{"formula": "orthorhombic Mg₃STe₂", "sg": "Imm2", "xc": "r2SCAN meta-GGA", "Debye temperature derived from elastic moduli [K]": 235.9}
{"formula": "orthorhombic V₂Co₃", "sg": "Cmcm", "xc": "DFT (PBEsol)", "Debye temperature derived from elastic moduli [K]": 393.7}
{"formula": "cubic CoRu₂Sb", "sg": "Fm3̄m", "xc": "DFT (PBEsol)", "Debye temperature derived from elastic moduli [K]": 381.5}
{"formula": "hexagonal SrAgAs", "sg": "P6₃/mmc", "lab value": "Debye temperature = 220 K (single crystal, calorimetric, low-temperature Cp/T fit with T^3 and T^5 terms)", "xc": "DFT (PBEsol)", "Debye temperature derived from elastic moduli [K]": 271.4}
{"formula": "orthorhombic Pd₆CuAl₂", "sg": "Fmmm", "xc": "r2SCAN meta-GGA", "Debye temperature derived from elastic moduli [K]": 339.9}
{"formula": "tetragonal RhCuAl₂", "sg": "P4/mmm", "xc": "WC", "Debye temperature derived from elastic moduli [K]": 457.6}
{"formula": "BaSrMgLaTe4", "sg": "P2/m", "xc": "HSE06 hybrid DFT", "Debye temperature derived from elastic moduli [K]": 203.4}
{"formula": "tetragonal ordered Ba₀.₇₅Ca₀.₂₅Se", "sg": "P4/mmm", "xc": "DFT (PBEsol)", "Debye temperature derived from elastic moduli [K]": 230.1}
{"formula": "trigonal Mg₂TeCl₂", "sg": "P3̄m1", "xc": "r2SCAN+D3(BJ)", "Debye temperature derived from elastic moduli [K]": 267.4}
{"formula": "orthorhombic In₃GaN₃Sb", "sg": "Amm2", "xc": "HSE06 hybrid DFT", "Debye temperature derived from elastic moduli [K]": 303.0}
{"formula": "rhombohedral RbBrCl₂", "sg": "R3̄m", "xc": "DFT-LDA", "Debye temperature derived from elastic moduli [K]": 179.0}
{"formula": "tetragonal MoCoPt₆", "sg": "P4/mmm", "xc": "MACE-MPA-0 (machine-learned potential)", "remark": "not the ground state", "Debye temperature derived from elastic moduli [K]": 314.7}
{"formula": "monoclinic Cr₆C₅", "sg": "C2/m", "xc": "r2SCAN meta-GGA", "Debye temperature derived from elastic moduli [K]": 742.2}
{"formula": "tetragonal LiAgAlInS₄", "sg": "I4̄", "xc": "r2SCAN meta-GGA", "Debye temperature derived from elastic moduli [K]": 278.8}
{"formula": "monoclinic Y₄SnBiS₂", "sg": "P2/m", "xc": "DFT (PBEsol)", "Debye temperature derived from elastic moduli [K]": 266.2}
{"formula": "orthorhombic CrRh", "sg": "Amm2", "xc": "r2SCAN meta-GGA", "Debye temperature derived from elastic moduli [K]": 479.9}